Simulation summary

According to HSE06 hybrid DFT, Co substituting for Cu (site 2 of 2) in Cu2NiSnO4 [P2/m] (6.25% Co) has a computed widest gap near the Fermi level of 1.212 eV, a computed gap between filled and empty levels of 1.212 eV, a net spin moment of the cell of 18 μB and a largest spin moment on one atom of 2.010 μB. At the HSE06 hybrid DFT level, MoBr3 [Pmmn] shows a computed widest gap near the Fermi level of 3.008 eV, a computed gap between filled and empty levels of 3.008 eV and a largest spin moment on one atom of 2.300 μB. According to HSE06 hybrid DFT, a Ca substitutional on Sc (Ca_Sc) in monoclinic wolframite scandium niobate (on 1 of 4 sublattice sites) has a computed widest gap near the Fermi level of 3.439 eV, a computed gap between filled and empty levels of 1.361 eV, a net spin moment of the cell of 1 μB and a largest spin moment on one atom of 0.476 μB. In experiments on undoped ScNbO4 (monoclinic wolframite-type, P2/c), the band gap is 4.8 eV (powder, UV-vis diffuse reflectance). According to HSE06 hybrid DFT, a S substitutional on O (S_O) in Sr3GeO [Pnma, No. 62] (on 1 of 8 sublattice sites) has a computed widest gap near the Fermi level of 1.063 eV and a computed gap between filled and empty levels of 1.063 eV. According to r2SCAN meta-GGA, Li4Cl3Br [Pm-3m, No. 221] has a computed widest gap near the Fermi level of 6.889 eV and a computed gap between filled and empty levels of 6.889 eV. At the MS1 level, a Sb substitutional on Ti (Sb_Ti) in Hf2TiSiO8 [I-4m2, No. 119] (on 1 of 4 sublattice sites) shows a computed widest gap near the Fermi level of 2.707 eV and a computed gap between filled and empty levels of 0.714 eV. At the r2SCAN meta-GGA level, an Al substitutional on Hg (Al_Hg) (next to 4 Te) in Hg2Zn5Se2Te5 [P1, No. 1] (on 1 of 4 sublattice sites) shows a computed widest gap near the Fermi level of 0.820 eV and a computed gap between filled and empty levels of 0.000 eV. At the HSE06 hybrid DFT level, SnGaF5 [C2/c, No. 15] shows a computed widest gap near the Fermi level of 4.999 eV and a computed gap between filled and empty levels of 4.999 eV.